CeCo2Ge2 (cerium cobalt germanide) (space group No. 139) was studied in r2SCAN, where its ΔH_f equals -0.5 eV per atom.

Li3YSb2 (lithium yttrium antimonide) (space group No. 164) was studied in r2SCAN, where its ΔH_f equals -1.0 eV per atom.

BaBe2As2 (barium beryllium arsenide) (space group No. 139) (spin-restricted) was studied in PBE, where its ΔH_f equals -0.6 eV per atom.

Within r²SCAN+rVV10, CuIn5Se8 (copper indium selenide) (space group No. 111) is found to have a ΔH_f of -0.6 eV per atom.

Within LDA, KNaMoO4 (space group Cmcm) is found to have a ΔH_f of -2.3 eV per atom.

Within r2SCAN, Heusler TiCo2Si is found to have a ΔH_f of -0.7 eV per atom. Experimentally, it has a formation enthalpy of -245 kJ/mol (give or take 0.018, at 298 K, by direct synthesis calorimetry).

Within r2SCAN, CsPb2F5 (space group I4/mmm) is found to have a ΔH_f of -2.6 eV per atom.

Within r2SCAN, cadmium sulfate (space group No. 63) is found to have a ΔH_f of -1.5 eV per atom. Measurements on CdSO4 (Pmn21) find a formation enthalpy of -933.5 kJ/mol (298 K).

BaPrNi2 (space group Pmmn) (no spin) was studied in r2SCAN, where its ΔH_f equals -0.1 eV per atom.

Within r²SCAN+rVV10, CaCoSi (calcium cobalt silicide) (space group No. 129) is found to have a ΔH_f of -0.5 eV per atom.

Within HSE06, ScGeO2N (space group No. 12) is found to have a ΔH_f of -2.0 eV per atom.

LiCs4SiO4 (space group No. 81) was studied in PBE, where its ΔH_f equals -1.8 eV per atom.

Within r2SCAN, Cu2Zn (space group Immm) is found to have a ΔH_f of -0.1 eV per atom.

PdCu3 (space group Fm-3m) was studied in PBE, where its ΔH_f equals -0.1 eV per atom.

Within r2SCAN, RbLiY2O4 (rubidium lithium yttrium oxide) (space group No. 10) is found to have a ΔH_f of -3.0 eV per atom.

Within r2SCAN, intermetallic AcIrInSn2 (space group No. 129) is found to have a ΔH_f of -0.6 eV per atom.